Calculated properties

* MoO3-II (P21/m): optB88-vdW volume 12.7 Å³ per atom; vs measured: MoO3 (Pnma): volume = 12.69 Å³/atom (diffraction)